compound	symmetry	case	lab value	theory	remark	result
Ru₂Co₃Ni₃	P4mm	-	-	MACE-MPA-0 (machine-learned potential)	-	Voigt–Reuss–Hill shear modulus 107.5 GPa; E_VRH 276.9 GPa; elastic stiffness constant C11 318.7 GPa; elastic stiffness constant C12 161.9 GPa; elastic stiffness constant C13 168.7 GPa; elastic stiffness constant C33 329.2 GPa
HfZrTiO₆	P3m1	-	-	PBE	-	hole effective mass (harmonic mean over directions) 0.716 m_0
ordered Mg₀.₅Zn₀.₅O	P3m1	+3% (0001) biaxial strain	Mg0.5Zn0.5O (alloy, P63mc): band gap = 4.5 eV (film)	GW (G0W0 from PBE)	-	calculated direct band gap 3.489 eV
Cs₆CdZnBr₁₀	I4̄2m	biaxially strained by +3% in the (001) plane, cell otherwise fixed	-	PBE	-	calculated band gap E_g 3.22 eV
wurtzite CdS	-	-2.4% (112̄0) biaxial strain	unstrained CdS (P63mc): hole mass = 0.8 m_e (density-of-states)	rSCAN	-	hole effective mass (harmonic mean over directions) 0.409 m_0
W₃Mn₃B₄	Amm2	-	-	PBEsol	-	longest W–X distance (X = first-shell neighbor) 2.335 Å
Sr₂ScNbO₆	Amm2	-	-	LDA	-	volume per atom 12.9 Å^3/atom
ordered Na₀.₅Li₀.₅C	Imm2	biaxially strained by +3% in the (010) plane, cell otherwise fixed	-	PBE	without LO-TO splitting	highest-frequency Γ mode without LO–TO splitting 1867 cm-1
ordered Al₀.₅Ga₀.₅As	P3m1	-	-	PBEsol	-	theoretical density 4.488 g/cm^3; mean nearest-neighbour distance 2.453 Å; unit-cell edge length a 4.000 Å; lattice parameter c 6.584 Å; average As-site bond length (4 nearest neighbors) 2.456 Å
GeSi₂O₆	C2	-	-	rigid-ion Morse (force field)	-	volume per atom 13.7 Å^3/atom
ordered W₀.₅Mo₀.₅Se₃	Pmma	-	-	PBE	-	volume per atom 37.8 Å^3/atom
Al₃BP₃Sb	P3m1	-	-	PET-OMat-S (machine-learned potential)	without LO-TO splitting	highest-frequency Γ mode without LO–TO splitting 585 cm-1
SrCaZr₂O₆	Fm3̄m	-	-	MACE-MPA-0 (machine-learned potential)	without LO-TO splitting	highest-frequency Γ mode without LO–TO splitting 829 cm-1
InN	Pa3̄	-	-	CHGNet 0.3.0 (machine-learned potential)	-	lowest optical phonon frequency at Γ (imaginary shown as negative) 48.72 cm-1
Y₅AlAs₆	P6̄m2	-	-	PET-MAD-S 1.6+D3(BJ) (machine-learned potential)	-	bulk modulus B_0 62 GPa
InGaAlP3	Cm	-	-	PBE	-	shortest bond length from Ga to its first coordination sphere 2.384 Å; longest Ga–X distance (X = first-shell neighbor) 2.408 Å